DFT results

1. copper iron tin sulfide Cu6Fe2SnS8 (P-4m2): MACE-MPA-0 (machine-learned potential) (remark: not the ground state) average volume per atom 18.1 Å3/atom; vs measured: volume = 18.22 Å³/atom (diffraction)
2. Pu2Co (P-62m): PBEsol average volume per atom 19.3 Å3/atom
3. CH5NSe2 (Pc), external pressure of 4 GPa: HSE06+D3 average volume per atom 11.9 Å3/atom
4. W-Ni-Al compound WNi4Al3 (I4/mmm), [001] axis strained uniaxially by +2%: r²SCAN average volume per atom 12.4 Å3/atom